Rb2TaSBr5 (I4mm); PET-OMAD-S (machine-learned potential); lowest optical-branch frequency at the BZ center (negative for an imaginary mode) 14.05 cm-1
Ba₂N₄TiZr (P4mm), (001) biaxial strain, ε = -1.2%; GGA-PBEsol; lowest optical-branch frequency at the BZ center (negative for an imaginary mode) 77.59 cm-1
3C-SiC (F-43m), +0.5% biaxial strain in the (111) plane; MACE-MPA-0 (machine-learned potential); lowest optical-branch frequency at the BZ center (negative for an imaginary mode) 736.0 cm-1
RbLiGa2S4 (I-4), +3% biaxial strain in the (100) plane; PET-OMAD-S (machine-learned potential); lowest optical-branch frequency at the BZ center (negative for an imaginary mode) 20.98 cm-1
Cr₃Si (Fm3̄m); r²SCAN (remark: doubtful); lowest optical-branch frequency at the BZ center (negative for an imaginary mode) 214.9 cm-1
IrNiPtTi (Pmmm); PET-OMat-S (machine-learned potential); lowest optical-branch frequency at the BZ center (negative for an imaginary mode) 111.8 cm-1
BCo₂Ga₂La (P4/mmm), shear strain of +1.12% between the [100] and [001] directions; PET-OMat-S (machine-learned potential); lowest optical-branch frequency at the BZ center (negative for an imaginary mode) 110.5 cm-1
Ge₂MoSi₂Ti (Amm2), +2% uniaxial deformation along [001], cell otherwise fixed; GGA-PBEsol; lowest optical-branch frequency at the BZ center (negative for an imaginary mode) 133.7 cm-1
Cd₄Hg₃MgTe₈ (P3m1); PET-MAD-S 1.6+D3(BJ) (machine-learned potential); lowest optical-branch frequency at the BZ center (negative for an imaginary mode) 12.82 cm-1; average lattice thermal conductivity at 300 K 1.489 W/(m K); phonon thermal conductivity κph in the plane normal to c at 300 K 1.602 W/(m K); κL along the c axis at 300 K 1.264 W/(m K); direction-averaged lattice contribution to the thermal conductivity at 300 K with every element isotopically pure 1.499 W/(m K)
AlNbO4 (Pnc2), +2.4% uniaxial strain along [100]; revPBE0; lowest optical-branch frequency at the BZ center (negative for an imaginary mode) 141.0 cm-1
P3S3O2 (I4/mmm); MACE-MPA-0+D3(BJ) (machine-learned potential); lowest optical-branch frequency at the BZ center (negative for an imaginary mode) -465.5 cm-1
Sn3Si2 (I41/amd); GGA-PBEsol; lowest optical-branch frequency at the BZ center (negative for an imaginary mode) 35.32 cm-1
AsLaRh (P6₃/mmc); SevenNet-l3i5 (machine-learned potential); lowest optical-branch frequency at the BZ center (negative for an imaginary mode) 56.78 cm-1
TeTi₅ (Cmmm), under an applied pressure of 8 GPa; MACE-MPA-0 (machine-learned potential); lowest optical-branch frequency at the BZ center (negative for an imaginary mode) 102.9 cm-1
OTa₆ (C2/m), (001) biaxial strain, ε = +2.4%; GGA-PBEsol; lowest optical-branch frequency at the BZ center (negative for an imaginary mode) 99.92 cm-1
NbTiZn₂ (P4/mmm), +2% uniaxial deformation along [100], cell otherwise fixed; HSE; lowest optical-branch frequency at the BZ center (negative for an imaginary mode) 154.7 cm-1
InVO4 (Cmcm); GGA-PBEsol; lowest optical-branch frequency at the BZ center (negative for an imaginary mode) 101.8 cm-1; direction-averaged optical dielectric constant 4.165; long-wavelength refractive index n∞ averaged over polarisation directions 2.041
H₂ILa (R3̄m), shear strain of +3% between the [112̄0] and [11̄00] directions; r2SCAN+D3(BJ); lowest optical-branch frequency at the BZ center (negative for an imaginary mode) 35.37 cm-1
Cu₃FeN₆Si₆ (P3̄1m); PET-OMat-S (machine-learned potential); lowest optical-branch frequency at the BZ center (negative for an imaginary mode) -118.5 cm-1
Ga₄SSe₃ (P6₃mc); SevenNet-0+D3(BJ) (machine-learned potential); lowest optical-branch frequency at the BZ center (negative for an imaginary mode) 10.86 cm-1
K2NiF4-type O₄Sr₂Ti, (110) biaxial strain, ε = +1%; r²SCAN; lowest optical-branch frequency at the BZ center (negative for an imaginary mode) 109.0 cm-1; average lattice thermal conductivity at 300 K 5.766 W/(m K); phonon thermal conductivity κph in the plane normal to c at 300 K 6.433 W/(m K); κL along the c axis at 300 K 4.433 W/(m K); direction-averaged lattice contribution to the thermal conductivity at 300 K with every element isotopically pure 5.786 W/(m K); vs expt.: O4Sr2Ti (I4/mmm): thermal conductivity = 2.9 W/(m K) (film, 200 nm, along c, 295 K, time-domain thermoreflectance)
CdZn6S7 (R3m), +3.6% shear strain between [11-20] and [0001]; GGA-PBEsol; lowest optical-branch frequency at the BZ center (negative for an imaginary mode) 30.80 cm-1
AsGa₃InP₃ (Amm2), uniaxial [001] strain of -0.5%; HSE; lowest optical-branch frequency at the BZ center (negative for an imaginary mode) 63.16 cm-1
Cu3Al (I4/mmm); HSE12; lowest optical-branch frequency at the BZ center (negative for an imaginary mode) 140.3 cm-1